1. trigonal HgZnS$_2$ (P3m1, #156), cadmium on the mercury site (CdHg), 1 in 9: GGA-PBEsol lattice constant a 3.942 Å, c-axis lattice parameter 6.568 Å, average distance from the impurity site to the 4 nearest atoms 2.493 Å, change in cell volume per atom -0.122 %
2. alpha-Zr: GGA-PBEsol lattice constant a 3.181 Å, c-axis lattice parameter 5.124 Å; vs observed: a = 3.23, c = 5.14 Å (hcp, 298 K)
3. ZrO2 (P42/nmc), Hf substituting for Zr, 1 in 8: r2SCAN meta-GGA lattice constant a 3.598 Å, c-axis lattice parameter 5.219 Å, change in cell volume per atom -0.413 %
4. orthorhombic Ta$_2$CuAl (Pmmm, #47): GGA-PBEsol lattice constant a 2.810 Å, b lattice parameter 3.968 Å, c-axis lattice parameter 5.525 Å, crystal density 12.20 g/cm^3, ⟨d$_{NN}$⟩ 2.745 Å, shortest interatomic distance 2.728 Å
5. BaZnF4 (Cmc21): GGA-PBEsol lattice constant a 4.186 Å, b lattice parameter 14.55 Å, c-axis lattice parameter 5.837 Å, crystal density 5.208 g/cm^3, ⟨d$_{NN}$⟩ 2.109 Å, shortest interatomic distance 1.973 Å; vs observed: a = 4.197, b = 14.546, c = 5.839 Å (295 K, diffraction, on the paper's own axes)
6. monoclinic Hf$_2$TiS$_6$ (C2/m, #12): PBE+D3(BJ) lattice constant a 12.92 Å, b lattice parameter 3.529 Å, c-axis lattice parameter 8.344 Å, crystal density 5.394 g/cm^3, ⟨d$_{NN}$⟩ 2.472 Å, conventional unit cell angle β 104.8 deg
7. rhombohedral ScAsSe$_2$Te (R3m, #160), iodine on the tellurium site (ITe), 1 in 7: PBE+D3(BJ) lattice constant a 3.887 Å, c-axis lattice parameter 27.73 Å, average distance from the impurity site to the 3 nearest atoms 2.946 Å, change in cell volume per atom 0.632 %
8. cubic GaSb: GGA-PBEsol lattice constant a 6.110 Å, crystal density 5.575 g/cm^3, ⟨d$_{NN}$⟩ 2.646 Å, average distance from Ga to its 4 nearest neighbors 2.646 Å; vs observed: a = 6.096 Å (zincblende, 298 K), density = 5.61 g/cm³ (300 K)